Ba2CN2I2 in C2/m
functional: r2SCAN meta-GGA
cell volume per atom: 30.1 A^3/atom

KCoSe2 in R3m
functional: HSE06 hybrid DFT
cell volume per atom: 21.2 A^3/atom

LaFeGa5 in P4/mmm
functional: GAM
remark: not the ground state; doubtful
cell volume per atom: 18.9 A^3/atom

zincblende cadmium telluride in F-43m, +4.5% uniaxial deformation along [110]
functional: r2SCAN meta-GGA
cell volume per atom: 35.7 A^3/atom
experiment: unstrained CdTe (F-43m): volume 34.01 Å³/atom (diffraction)